DFT results

crystal & symmetry & system & functional & remark & highest zone-center phonon [cm-1] & lab value \\
\hline
tetragonal TiNbMoZn & P4mm & -1% [001] uniaxial strain & HSE & without LO-TO splitting & 288 & - \\
chalcopyrite BeSiN$_{2}$ & I$\bar{4}$2d & - & PET-MAD-S 1.6 (machine-learned potential) & without LO-TO splitting & 909 & - \\
tetragonal Rb$_{2}$SCl$_{4}$IBr & I4mm & - & MACE-MPA-0 (machine-learned potential) & without LO-TO splitting & 296 & - \\
MgAgAs-type TiPtGe & - & +1.6% biaxial (001) strain at constant perpendicular cell length & PET-OMat-S (machine-learned potential) & without LO-TO splitting & 222 & - \\
orthorhombic RuPtCuAl & Pmmm & - & GGA-PBEsol & without LO-TO splitting & 324 & - \\
PdSe2 & Pa-3 & at 4 GPa & SG4 & without LO-TO splitting & 212 & PdSe2 (orthorhombic puckered pentagonal layered, Pbca) at ambient pressure: highest zone-centre phonon 271.5 cm⁻¹ (300 K, Raman) \\
monoclinic ordered InGaS$_{2.5}$Se$_{0.5}$ & C2 & - & r²SCAN & without LO-TO splitting & 350 & - \\
BaCaIn2Al2Te8 & P422 & -3% biaxial strain in the (001) plane & r²SCAN & without LO-TO splitting & 326 & - \\